compound	symmetry	system	method	vL (polycrystal) [km/s]	polycrystalline transverse sound velocity [km/s]	elastic-constant Debye temperature TD [K]	measured
YPtAs	F-43m	-	PET-OMAD-S (machine-learned potential)	4.164	1.987	240.2	-
VZn₃	Pm-3m	at 2 GPa	PET-OMAD-S (machine-learned potential)	5.420	2.998	421.9	-
CsCl-type YZn	-	-	SevenNet-0 (machine-learned potential)	3.966	1.908	224.6	Debye temperature = 306.8 K (single crystal, from elastic constants, single-crystal elastic constants)
AlBN₂	R3m	(11-20)-plane biaxial strain: -2%	PBEsol	11.66	6.405	1063	-
NbMoSi₄	Cmmm	-	PBEsol	8.299	5.169	706.1	-
Heusler HfPd2Al	Fm-3m	at 4 GPa	PET-OMAD-S (machine-learned potential)	4.388	1.591	215.1	HfPd2Al (cubic Heusler, Fm-3m) at ambient pressure: Debye temperature = 177 K (calorimetric, heat capacity)
zincblende AlP	F-43m	(001)-plane biaxial strain: +2%	PBEsol	7.809	4.440	534.3	unstrained AlP (F-43m): Debye temperature = 687 K (300 K)
antifluorite Mg₂Si	-	-	PBEsol	7.644	4.790	568.6	Debye temperature = 398 K
ordered Mo₀.₂₅W₀.₇₅	Fm-3m	-	PBEsol	5.468	2.948	391.8	-
rocksalt KI	-	-	PBEsol	2.521	1.381	130.7	longitudinal speed of sound = 2.62 km/s (at 298 K), transverse speed of sound = 1.387 km/s (rock salt, single crystal, 298 K, Hill average of single-crystal constants, ultrasonic pulse), Debye temperature = 132 K (limit as T approaches 0 K)
rock-salt NaBr	Fm-3m	at 2 GPa	PET-OMAD-S (machine-learned potential)	3.784	2.067	237.5	NaBr (cubic, Fm-3m) at ambient pressure: Debye temperature = 225 K (single crystal); NaBr (rock salt, Fm-3m) at ambient pressure: longitudinal speed of sound = 3.33 km/s (300 K, Hill average of single-crystal elastic constants, ultrasonic pulse), transverse speed of sound = 1.928 km/s (298 K, Hill average of single-crystal elastic constants, ultrasonic pulse)
CaZn3O4	P-43m	-	SevenNet-l3i5 (machine-learned potential)	5.643	2.451	345.3	-
zincblende AlSb	-	(110)-plane biaxial strain: -1.5%	PBEsol	4.749	2.602	282.5	unstrained AlSb (F-43m): longitudinal speed of sound = 4.91 km/s, transverse speed of sound = 2.84 km/s, Debye temperature = 292 K
AlBAs₂	P-4m2	(001)-plane biaxial strain: +2%	PBEsol	6.272	3.775	470.5	-
rocksalt NaF	Fm-3m	-	PBEsol	5.745	3.383	482.3	longitudinal speed of sound = 5.67 km/s (298 K), transverse speed of sound = 3.33 km/s (isotropic speed), Debye temperature = 492 K (NaCl structure, from elastic constants, near 0 K)
MgCuSn	F-43m	-	PET-OMAD-S (machine-learned potential)	4.438	2.489	307.0	-
zincblende HgTe	-	at 8 GPa	PBEsol	3.205	1.021	111.1	HgTe (F-43m) at ambient pressure: longitudinal speed of sound = 2.76 km/s (298 K), Debye temperature = 147.5 K (calorimetric, limit T to 0 K)
rocksalt NbC	-	at 7.5 GPa	PET-OMAD-S (machine-learned potential)	7.874	4.275	643.7	NbC (NaCl type, Fm-3m) at ambient pressure: Debye temperature = 637 K (298 K, diffraction, X-ray Debye-Waller factors)
ordered ZnTe₀.₂₅Se₀.₇₅	P-43m	-	LDA	4.331	2.270	266.3	-
L12 Pd3Sn	Pm-3m	on the lattice of Pd3Pb	rev-vdW-DF2	4.084	2.076	267.2	-
Mg₂H₃F	Imma	-	PBEsol	7.570	4.366	663.2	-
wurtzite AlN	P6₃mc	uniaxially strained by -0.75% along [11-20]	PBEsol	10.57	6.056	916.6	unstrained AlN (P63mc): longitudinal speed of sound = 10.72 km/s (ceramic, hot pressed, 2 um grains, 1% voids); unstrained AlN (wurtzite, P63mc): transverse speed of sound = 6333 m/s, Debye temperature = 950 K (0 K, calorimetric)
YTi3N4	Pm-3m	-	PBE	8.962	5.372	798.1	-
CaMg₇Ge₄	P-43m	-	PBEsol	5.702	3.491	406.6	-